Simulation summary

compound & symmetry & case & experiment & theory & remark & result \\
\hline
SnCoAu2 & #225 & - & - & PBEsol & not the ground state & mean Fermi velocity 2.672 10⁵ m/s; spin polarisation near the Fermi level -62.28 %; largest spin moment on one atom 1.461 μB; energy relative to the P4/mmm structure 27.75 meV/atom \\
GaAlCo2Fe2Ti2 & #115 & - & - & TPSS & doubtful: it includes the strain energy of another functional's geometry & formation energy -0.57 eV per atom \\
SnMgS2 & #47 & - & - & PET-OMat-S (machine-learned potential) & - & volume 21.6 Å³ per atom \\
OsCoYGe2 & #119 & - & - & HSE06 & - & density of states within about 0.2 eV of the Fermi level 0.312 states/eV per atom \\
Mg2PbSnSe2Te2 & #156 & -1% biaxial strain in the (0001) plane & - & WC & - & calculated band gap 0.92 eV \\
ordered GeSe0.25Te0.75 & #6 & +1.6% uniaxial strain along [100], other dimensions held & - & r²SCAN+rVV10 & - & hole mass (harmonic mean over directions) 0.152 m_e; energy relative to the unstrained cell 1.069 meV/atom; uniaxial stress, positive in tension 0.897 GPa \\
In2Cu3 & #64 & - & - & PET-OMAD-S (machine-learned potential) & - & volume 15.9 Å³ per atom \\
Fe4MnPdPt4Ni2 & P4mm & - & - & PET-OMat-S (machine-learned potential) & - & elastic constant C44 97.37 GPa; Poisson's ratio (Hill average) 0.313; longitudinal speed of sound in a polycrystal 4.597 km/s; transverse speed of sound in a polycrystal 2.399 km/s; elastic Debye temperature 335.2 K \\
Li9NSe3 & #221 & - & - & r2SCAN & - & hole mass (harmonic mean over directions) 0.832 m_e; median energy of the optical transitions 6.758 eV \\
ScNi2TaO6 & R3 & - & - & PET-OMat-S (machine-learned potential) & - & bulk modulus 172 GPa \\
C14H10N4O4 & P-1 & - & volume 10.53 Å³/atom (298 K, diffraction) & r²SCAN+D3(BJ) & - & volume 10.1 Å³ per atom \\
InRbI4O12 & #5 & +0.5% biaxial strain in the (001) plane & - & PBEsol & - & energy relative to the unstrained cell -0.002 meV/atom; mean in-plane stress, positive in tension 0.247 GPa \\
SbSe2 & #12 & +2% biaxial strain in the (001) plane, other dimensions held & - & MS1 & - & calculated smallest direct gap 0.993 eV \\
PtCoSi & #129 & -1.5% uniaxial strain along [001] & - & PET-OMat-S (machine-learned potential) & - & volume 12.9 Å³ per atom \\
Cu9MnNb2 & #123 & - & - & r2SCAN & not the ground state & density of states within about 0.4 eV of the Fermi level 0.926 states/eV per atom; spin polarisation near the Fermi level -16.67 %; largest spin moment on one atom 4.061 μB \\
Al5Ga2P4As3 & #160 & - & - & MN15 & - & calculated band gap 3.09 eV \\
In2Ga2P3As & #35 & P1 order & - & PET-OMAD-S (machine-learned potential) & - & volume 23.3 Å³ per atom \\
Nb3S & Pm-3n & - & - & MS-B86bl & - & volume 16.0 Å³ per atom \\
PtHf3Te8 & #164 & - & - & HSE06+D3(BJ) & - & calculated band gap 0.00 eV \\
Al3NiRu4 & #123 & - & - & MACE-MPA-0 (machine-learned potential) & - & volume 13.3 Å³ per atom \\
monoclinic AgCNS & - & +3% uniaxial strain along [100] & - & HSE06 & - & calculated smallest direct gap 3.831 eV \\
TaLaO4 & #88 & at 20 GPa & - & HSE06 & - & calculated smallest direct gap 6.228 eV \\
Fe6Al2O & Fm-3m & spins 120° order & - & HSE06 & - & calculated band gap 0.00 eV \\
ordered Si0.5Sn0.5 & #91 & - & - & r2SCAN & - & calculated band gap 0.21 eV \\
Sn2NbSe2S4 & #12 & +0.75% biaxial strain in the (001) plane & - & HSE06+D3(BJ) & - & volume 22.2 Å³ per atom \\
Al3In2AsSb4 & #8 & - & - & r2SCAN & - & mean distance from the In site to its 4 nearest neighbours 2.784 Å \\
Sn4CdTe5 & #139 & - & - & PET-MAD-S 1.6 (machine-learned potential) & - & bulk modulus 39 GPa \\
Pb2Hg3SSe4 & R3m & - & - & LDA & doubtful: the cells may differ in a second way, such as a distortion that only some of them made, so their differences needn't come from the stated change & volume 28.4 Å³ per atom \\
PdNb2Te4 & #12 & - & - & PBEsol+DMFT & - & largest lasting moment of a d shell in the paramagnet 0.154 μB; largest instantaneous moment of a d shell 1.746 μB; mass enhancement of the quasiparticles 1.102 \\
CoHfC2 & #129 & - & - & SOGGA & - & reflectance at 589 nm 50.14 %; refractive index at 589 nm 3.416; extinction coefficient at 589 nm 2.811; refractive index at 193 nm 1.902; extinction coefficient at 193 nm 2.235 \\
CuIr3Ti2Si4 & #115 & - & - & optB86b-vdW & - & density of states within about 0.2 eV of the Fermi level 0.691 states/eV per atom \\
Ag3Co2Sc3 & #189 & - & - & r2SCAN & - & calculated band gap 0.00 eV \\